Calculated properties

- NaNbO<sub>2</sub> (P6<sub>3</sub>/mmc), temperature: 300, bands: hse06, carriers: holes, doping: 19: strained cells' levels (r2SCAN, without spin-orbit coupling) deformation potential E<sub>def</sub> of the valence band 3.0 eV
- HgGe3Te4 (Pm-3m): r2SCAN+rVV10 enthalpy of formation 0.0 eV per atom
- La<sub>4</sub>O<sub>15</sub>SrTi<sub>4</sub> (P321): DFT-PBEsol static dielectric constant 80 [experimental value: La4O15SrTi4 (phase not stated): static permittivity = 43.7 (ceramic, at microwave frequencies)]
- AgCd<sub>3</sub>LuTe<sub>5</sub> (P3m1): r2SCAN+rVV10 average volume per atom 33 Å3/atom
- defect chalcopyrite mercury thiogallate (I-4): r2SCAN+rVV10 maximum eigenvalue of the hole effective-mass tensor 1.13 mₑ, vertical energy spacing from the valence band edge to the next band below 0.00 eV, smallest splitting between the lowest and next conduction bands near the conduction band minimum 1.74 eV, minimum splitting between the top two valence bands near the VBM 0.00 eV, average effective mass of the heavier carrier 1.09 mₑ
- Ag<sub>2</sub>I<sub>6</sub>Pd (C2/m): r2SCAN+rVV10 static dielectric constant 13
- rocksalt cerium nitride: DFT-r2SCAN (remark: the magnetic order is undecided) net spin moment 0.3 Bohr magnetons per atom
- H<sub>4</sub>ScTi (P4/mmm): DFT-r2SCAN net spin moment 0.0 Bohr magnetons per atom
- Cs<sub>6</sub>O<sub>6</sub>W (R-3): DFT-r2SCAN net spin moment 0.0 Bohr magnetons per atom
- BHf<sub>3</sub>N (R-3m): PBEsol, Reuss's bound at 300 K bulk modulus in the Reuss approximation at 300 K calculated with the PBEsol functional 177 GPa
- HoO<sub>6</sub>Pb<sub>2</sub>Sb (P2<sub>1</sub>/c): DFT-r2SCAN high-frequency dielectric constant 5.26, frequency of the lowest-lying optic mode at the zone centre -5 cm^-1, max. Gamma-point phonon frequency (incl. LO/TO splitting) 745 cm^-1
- BaLiSb (P6<sub>3</sub>/mmc): r2SCAN+rVV10, averaged at 300 K average effective mass of holes 0.43 mₑ
- Hf3Ru2RhSn3 (P-62m): DFT-r2SCAN average volume per atom 18 Å3/atom
- Bi<sub>2</sub>CaO<sub>6</sub>Ti (R3): DFT-HSE06 high-frequency dielectric constant 5.04, frequency of the lowest-lying optic mode at the zone centre 77 cm^-1, max. Gamma-point phonon frequency (incl. LO/TO splitting) 693 cm^-1
- HgTb<sub>2</sub>Tl<sub>3</sub> (Cmmm): DFT-r2SCAN (remark: 4f moments left out) net spin moment 0.0 Bohr magnetons per atom
- cesium tin fluoride (CsSnF<sub>3</sub>) (R3m): r2SCAN+rVV10 average volume per atom 22 Å3/atom [experimental value: CsSnF3 (P21/c): volume = 22.72 Å³/atom (296 K, diffraction)]
- Nb<sub>3</sub>RhSe<sub>6</sub> (P6<sub>3</sub>22): DFT-r2SCAN net spin moment 0.0 Bohr magnetons per atom
- Ir<sub>2</sub>P<sub>2</sub>Y (P-3m1): DFT-r2SCAN calculated electronic band gap 0.0 eV
- CsZnAs (Cmce): a fit to the RPA's screening (on r2SCAN's bands) range-separation parameter of the model dielectric function 1.11 Å⁻¹
- BaH<sub>4</sub>NaRh (P4/nmm): DFT-r2SCAN calculated density 4.10 g/cc, E<sub>hull</sub> (compound itself excluded from the hull) 36 meV atom⁻¹, cohesive energy per atom 3.04 eV per atom
- BeCl<sub>4</sub>Ra (I4<sub>1</sub>/a): DFT-PBEsol average volume per atom 26 Å3/atom
- Li<sub>4</sub>Si<sub>3</sub>Zn<sub>5</sub> (Amm2): r2SCAN+rVV10 net spin moment 0.0 Bohr magnetons per atom
- Li<sub>2</sub>MgSb (F-43m): DFT-r2SCAN calculated density 3.23 g/cc, E<sub>hull</sub> (compound itself excluded from the hull) 284 meV atom⁻¹, cohesive energy per atom 2.20 eV per atom, total DOS at the Fermi energy 0.34 per eV per atom
- MgN<sub>2</sub>Ti (Pmmn): DFT-HSE06 enthalpy of formation -1.1 eV per atom